Calculated properties

[r2SCAN+D3(BJ)] InBi (space group P-6m2), +1% strain applied along the [0001] axis (remark: doubtful: the k-mesh, or the interpolation on it, may be too coarse): DOS near E_F (about ±0.2 eV) = 0.501 states/eV per atom, strain energy = -0.997 meV atom⁻¹, longitudinal stress in uniaxial tension (+) or compression (−) = 0.725 GPa
[MACE-MPA-0 (machine-learned potential)] PdNi2B (space group Cmcm): wavenumber of the lowest-lying optical phonon at the Brillouin zone centre (negative if imaginary) = 116.8 1/cm
[SevenNet-0 (machine-learned potential)] Ti2Rh2Co2ZnAl (space group P-4m2): elastic stiffness constant C44 = 60.14 GPa, Voigt-Reuss-Hill Poisson ratio ν_VRH = 0.421, polycrystalline longitudinal elastic wave velocity v_l = 5.295 km s⁻¹, polycrystalline shear wave velocity = 1.955 km s⁻¹, Debye temperature from elastic constants = 277.4 K
[DD-r2SCANH] BaSeP2O8 (space group C2/m), ε_biax = -4.5% in the (001) plane, all other strains zero: computed electronic band gap = 5.25 eV
[HSE] BaCu2SiSe4 (space group I222): largest Ba–ligand distance in the first coordination shell = 3.403 Å
[GGA-PBEsol] Fe6Co (space group R-3m), pressure: 4.5 GPa: lattice parameter a = 3.929 Å, c = 16.85 Å, density = 8.714 g/cm3, average nearest-neighbor distance = 2.402 Å, minimum distance from Co to its nearest neighbors = 2.403 Å, largest Co–ligand distance in the first coordination shell = 2.405 Å
[GGA-PBEsol] Co4Ni3Pd (space group P2/m): density = 9.778 g/cm3, average nearest-neighbor distance = 2.443 Å, lattice parameter a = 4.347 Å, lattice parameter b = 2.498 Å, c = 8.231 Å, conventional unit cell angle β = 99.99 degrees
[HSE] Nb3ZrSi2Sn2 (space group P-6m2): ΔE_f = -0.39 eV/atom
[Stillinger-Weber (force field)] Hg6S4SeTe (space group P3m1): atomic volume = 26.8 Å3/atom
[PET-OMat-S (machine-learned potential)] NbPd4Au3 (space group I4/mmm): bulk modulus B = 156 GPa
[N12] Ag9Cu (space group P4/m): DOS near E_F (about ±0.2 eV) = 0.273 states/eV per atom
[r²SCAN] LaYAl2O6 (space group Imm2), at 9 GPa: lattice parameter a = 5.225 Å, lattice parameter b = 7.370 Å, c = 5.256 Å, density = 6.199 g/cm3, average nearest-neighbor distance = 1.957 Å, minimum distance from La to its nearest neighbors = 2.350 Å
[rigid-ion Morse (force field)] MgAl2SnO6 (space group R3): atomic volume = 9.8 Å3/atom
[rVV10] C22H12N2O2S (space group P-1), pressure: 1 GPa: lattice parameter a = 6.900 Å, lattice parameter b = 10.35 Å, c = 10.48 Å, density = 1.678 g/cm3, average nearest-neighbor distance = 1.206 Å, minimum distance from O to its nearest neighbors = 1.457 Å [measured: C22H12N2O2S (P-1): a = 7.175, b = 10.612, c = 10.682 Å (173.1 K, X-ray diffraction, on the paper's own axes)]
[r²SCAN] Y2PdMn3Ga4 (space group P-4m2): density = 6.493 g/cm3, average nearest-neighbor distance = 2.632 Å, lattice parameter a = 4.177 Å, c = 10.67 Å, mean radius of the first coordination shell around the manganese site = 2.520 Å
[r²SCAN] Y4In2O (space group P21/m), (001) biaxial strain, ε = -1%: DOS near E_F (about ±0.4 eV) = 0.538 states/eV per atom, strain energy = 1.571 meV atom⁻¹, average in-plane normal stress (+ tensile, − compressive) = -0.923 GPa
[HSE] Cs3FeSe4 (space group I4/mmm) (remark: not the ground state): atomic volume = 40.9 Å3/atom
[PET-OMat-S (machine-learned potential)] Sr2CuO2Cl2 (space group I4/mmm), +3% uniaxial strain along [110], other dimensions held: strain energy = 7.344 meV atom⁻¹, longitudinal stress in uniaxial tension (+) or compression (−) = 4.131 GPa
[WC] CrSnS2 (space group R-3m), 120° spin-spiral state: DOS near E_F (about ±0.4 eV) = 0.537 states/eV per atom, largest single-site spin moment (m_max) = 2.509 Bohr magnetons, E − E(FM start) = 0.092 meV per Cr atom
[GGA-PBEsol] SrO (space group P63/mmc): atomic volume = 16.6 Å3/atom [measured: SrO (Fm-3m): volume = 14.99 Å³/atom (diffraction)]
[GGA-PBEsol] HfFeRhIn (space group P4/nmm): DOS near E_F (about ±0.4 eV) = 0.387 states/eV per atom, energy relative to the F-43m ordering = -25.96 meV atom⁻¹
[r²SCAN] ScV2In4 (space group I4/mmm), pressure: 8 GPa: atomic volume = 18.3 Å3/atom
[DFT-LDA] IrF4 (space group Fdd2): DOS near E_F (about ±0.2 eV) = 0.744 states/eV per atom, spin polarisation near the Fermi level = -82.10 %
[r2SCAN-L] YGa3 (space group Pm-3m): computed electronic band gap = 0.00 eV
[HSE] MnP-type NiSi (space group Pnma), +4.5% shear strain between [001] and [010]: computed electronic band gap = 0.00 eV [measured: unstrained NiSi (Pnma): band gap = 0 eV (a metal, no gap)]
[SevenNet-l3i5 (machine-learned potential)] BaPbSc4O8 (space group Pm): ΔE_f = -2.95 eV/atom
[EAM (force field)] Fe5CoPt6 (space group Immm): atomic volume = 12.8 Å3/atom
[optB86b-vdW] MnIr2Al3 (space group P4/mmm), ε_biax = -3.6% in the (110) plane, all other strains zero: DOS near E_F (about ±0.2 eV) = 0.423 states/eV per atom, spin polarisation near the Fermi level = -66.92 %, largest single-site spin moment (m_max) = 1.350 Bohr magnetons
[DFT-LDA] CoAl2 (space group Fm-3m) (remark: without LO-TO splitting): ω_max(Γ) = 339 1/cm
[GGA-PBEsol] TaRh (space group P4/mmm): density = 15.31 g/cm3, average nearest-neighbor distance = 2.770 Å, lattice parameter a = 2.840 Å, c = 3.816 Å, average nearest-neighbor distance at the 12-coordinate Ta site = 2.793 Å
[PET-OMat-S (machine-learned potential)] BePb3S4 (space group I-42m): atomic volume = 29.2 Å3/atom
[DFT-LDA] Pb3Te4 (space group R-3m): DOS near E_F (about ±0.2 eV) = 0.689 states/eV per atom